{"compound": "Ba3Cd2As4", "space_group": "C2/m", "method": "PBE", "volume [Å³/atom]": 30.7, "expt.": "volume = 29.56 Å³/atom (296 K, diffraction)"}
{"compound": "TaSbO5", "space_group": "P2/m", "system": "(001) plane strained biaxially by +1.2%", "method": "PET-MAD-S 1.6 (machine-learned potential)", "volume [Å³/atom]": 12.5}
{"compound": "Ba3SnTi2O9", "space_group": "Cmm2", "method": "r²SCAN", "calculated smallest direct gap [eV]": 2.912}
{"compound": "GaAlO3", "space_group": "R32", "system": "+3.6% uniaxial strain along [0001]", "method": "HSE06@PBE", "calculated band gap [eV]": 5.24, "expt.": "GaAlO3 (alloy, R-3c): band gap = 6.45 eV (film, XPS energy-loss onset)"}
{"compound": "Fe2CoZn", "space_group": "P4/mmm", "method": "PBE", "remark": "without LO-TO splitting", "highest zone-center phonon [cm-1]": 279}
{"compound": "LaAgW2O8", "space_group": "C2/m", "method": "HSE06@PBE", "calculated band gap [eV]": 4.71}
{"compound": "MnPd2", "space_group": "Pnma", "system": "biaxially strained by +2% in the (001) plane, cell otherwise fixed", "method": "MACE-MPA-0 (machine-learned potential)", "energy relative to the unstrained cell [meV/atom]": 11.63, "mean in-plane stress, positive in tension [GPa]": 5.742}
{"compound": "Hg5S2Se2Te", "space_group": "C222", "method": "Stillinger-Weber (force field)", "transverse speed of sound in a polycrystal [km/s]": 1.549, "elastic Debye temperature [K]": 170.8}